First-principles data

Formula & Symmetry & System & measured & Theory & Remark & Result \\
\hline
GdO₂ (gadolinium oxide) & Fm3̄m, No. 225 & - & - & HISS & - & near-Fermi-level density of states (DOS, window half-width ≈ 0.2 eV) 0.627 states/eV per atom; near-E_F spin polarization 100 %; max. atomic spin moment m_s 6.940 μB; structural energy difference relative to the C2/m form 578.3 meV atom⁻¹ \\
Co-Fe-Al-In compound Co₆Fe₃Al₂In & Immm, No. 71 & uniaxially strained by -2.25% along [100] & - & HSE06 & - & magnetization M 1.39 μB/atom \\
ZnMn2CrO6 & R3 & +0.75% biaxial strain in the (0001) plane & - & CHGNet 0.3.0 (machine-learned potential) & - & elastic strain energy 0.755 meV atom⁻¹; average in-plane stress (tensile positive) 1.576 GPa \\
Mn-Pd-Sn compound MnPd₂Sn & Fm3̄m, No. 225 & - & - & PBEsol & - & formation energy -0.39 eV per atom \\
MnAs₂O₆ & P3̄1m, No. 162 & parallel spin configuration & - & HSE06 & - & max. atomic spin moment m_s 4.622 μB \\
BaMn₂Ge₂ (barium manganese germanide) & I4/mmm, No. 139 & collinear AFM, moments changing sign from one (110) plane to the next & - & vdW-DF2 & - & mean atomic volume 24.1 A^3/atom \\
BiTl₂FeO₆ (bismuth thallium iron oxide) & R3, No. 146 & - & - & HSE06 & not the ground state & calculated density 9.392 g/cm³; average nearest-neighbor distance ⟨d_NN⟩ 2.101 Å; cell parameter a 5.632 Å; length of lattice vector c 14.86 Å; average distance from the Tl site to its 6 nearest neighbors 2.297 Å \\
Fe₆CN₂ & P3̄1m, No. 162 & external pressure of 15 GPa & - & PBEsol & - & cell parameter a 4.570 Å; length of lattice vector c 4.255 Å; calculated density 8.094 g/cm³; average nearest-neighbor distance ⟨d_NN⟩ 1.859 Å \\
Cd5Zn3S7Te & Cm & - & - & Stillinger-Weber (force field) & - & G_H 34.59 GPa; aggregate Young's modulus Y (VRH) 88.27 GPa; Poisson's ratio (Voigt–Reuss–Hill average) 0.276; isotropic aggregate V_P 4.816 km/s; transverse wave speed c_T in a polycrystalline solid 2.678 km/s; Debye temperature Θ_D from the average sound velocity 308.3 K \\
Cu-In compound Cu₇In & Fm3̄m, No. 225 & - & - & GFN1-xTB (tight binding) & - & mean atomic volume 14.9 A^3/atom \\
Cd₆S₂Se₃Te & Pm, No. 6 & uniaxially strained by +1.6% along [001] & - & r2SCAN & - & average electron effective mass 0.10 m_e \\
Rb₂KNb₃O₉ (rubidium potassium niobium oxide) & P3m1, No. 156 & external pressure of 12 GPa & - & OFR2 & - & photon energy at which the absorption coefficient reaches 10 μm⁻¹ 2.903 eV; R(589 nm) 21.17 %; real part of the complex refractive index at 589 nm 2.704; extinction coefficient k at 589 nm 0.000; real part of the complex refractive index at 193 nm 1.204; extinction coefficient k at 193 nm 0.295 \\
L12 Fe3Pt & Pm-3m & +3% uniaxial strain along [110] & unstrained Fe3Pt (Cu3Au type, Pm-3m): ordered moment 2.7 μB (for Fe, 4.2 K, atomically ordered) & PBEsol & - & average Fermi velocity 3.205 10⁵ m/s; near-E_F spin polarization -53.95 %; max. atomic spin moment m_s 2.740 μB; elastic strain energy 3.171 meV atom⁻¹; tension-positive uniaxial stress 1.852 GPa \\
α-cristobalite GeO2 & P41212 & +2.4% biaxial strain in the (100) plane, other dimensions held & - & AK13 & - & average electron effective mass 0.66 m_e \\
BaHfV₂O₈ (barium hafnium vanadium oxide) & P3̄m1, No. 164 & - & - & r2SCAN & - & elastic stiffness constant C33 105.6 GPa; elastic stiffness constant C44 30.13 GPa; Poisson's ratio (Voigt–Reuss–Hill average) 0.315; isotropic aggregate V_P 5.098 km/s; transverse wave speed c_T in a polycrystalline solid 2.650 km/s; Debye temperature Θ_D from the average sound velocity 346.5 K \\
hafnium germanate & I4₁/amd, No. 141 & - & - & r2SCAN & without LO-TO splitting & highest Γ-point phonon frequency 921 cm^-1 \\
C52H46O4 & P-1 & at 3 GPa & C52H46O4 (P-1) at ambient pressure: volume 9.51 Å³/atom (100 K, diffraction) & r2SCAN+D3(BJ) & - & mean atomic volume 7.9 A^3/atom \\
Cu-Co-Al compound CuCo₃Al₂ & P4/mmm, No. 123 & - & - & LDA & - & magnetization M 0.13 μB/atom \\
MnCoPd2Ni2 & P2/m & +1.5% uniaxial strain along [010] & - & PBEsol & - & mean atomic volume 12.3 A^3/atom \\
C₆H₈Cl₆Cu₂N₄ & P1̄, No. 2 & (001) in-plane biaxial strain of -0.8% & - & r2SCAN+D4 & not the ground state & max. atomic spin moment m_s 0.581 μB \\
Co-Cu-Al compound Co₂Cu₄Al & R3m, No. 160 & - & - & HSE06 & - & computed electronic band gap 0.00 eV \\
GaBiS (gallium bismuth sulfide) & C2/m, No. 12 & (100) in-plane biaxial strain of +0.5% & - & optB88-vdW & - & computed electronic band gap 0.17 eV \\
XeBr₄ & I4/m, No. 87 & external pressure of 4 GPa & - & r2SCAN+D3(BJ) & - & computed minimum direct band gap 0.589 eV \\
In₆AsP₅ & P31m, No. 157 & +4.5% shear deformation between [112̄0] and [11̄00] & - & r2SCANh & - & computed electronic band gap 1.31 eV \\
Ba2NiCuAs2 & P-6m2 & - & - & LDA & - & near-Fermi-level density of states (DOS, window half-width ≈ 0.2 eV) 0.521 states/eV per atom \\
S₇O₆F₃₀ & R3̄, No. 148 & - & - & MVS & - & average electron effective mass 2.62 m_e \\
Fe7Co5MnNi & P4mm & - & - & PET-OMat-S (machine-learned potential) & - & G_H 62.89 GPa; aggregate Young's modulus Y (VRH) 168.7 GPa; elastic stiffness constant C11 213.2 GPa; elastic stiffness constant C12 160.4 GPa; elastic stiffness constant C13 160.3 GPa; elastic stiffness constant C33 202.6 GPa \\
HfZr₃Sb₂P₂ & P3m1, No. 156 & - & - & r2SCAN+SOC & doubtful: it includes the strain energy of another functional's geometry & formation energy -1.25 eV per atom \\
double perovskite Ba₂CdWO₆ & - & - & - & HSE06 & - & computed electronic band gap 4.04 eV \\
Pu₂SOH₂ & P4̄m2, No. 115 & - & - & SevenNet-l3i5 (machine-learned potential) & - & lowest q = 0 optical phonon frequency ν_opt (minus sign if imaginary) -321.4 cm^-1 \\
MgPtGa & I4mm & - & - & LDA & doubtful: it includes the strain energy of another functional's geometry & formation energy -0.63 eV per atom \\
In₃GaSe₃S & Cm, No. 8 & - & - & v2-sregTM & - & average electron effective mass 0.15 m_e \\